- gamma′-Fe4C in Pm-3m, no spin: PBE volume 10.1 Å³/atom
- Ga3InTe4 in P3m1, No. 156: PBE+D3(BJ) (remark: doubtful: the gap is so narrow that the bands may be crossed or inverted) theoretical band gap 0.04 eV
- Cl2Sr in Pnnm, No. 58: r2SCAN+D3(BJ) volume 31.8 Å³/atom; vs expt.: Cl2Sr (Fm-3m): volume = 28.30 Å³/atom (diffraction)
- GePb2 in Fm-3m, No. 225: LDA (remark: without LO-TO splitting) highest zone-center phonon frequency 112 cm-1
- Ge5N8Sn in Pm, No. 6: PBEsol (remark: doubtful) formation energy -0.05 eV/atom
- Si5Sn3 in Pm, No. 6: B3LYP theoretical smallest direct gap 1.493 eV
- CsGaO6Re2 in P4/mmm, No. 123, -3% isotropic strain within the (001) plane: PBE net magnetic moment 0.05 μB/atom
- F3Y in Pm-3m, No. 221: PBEsol volume 20.3 Å³/atom; vs expt.: F3Y (Pnma): volume = 11.95 Å³/atom (diffraction)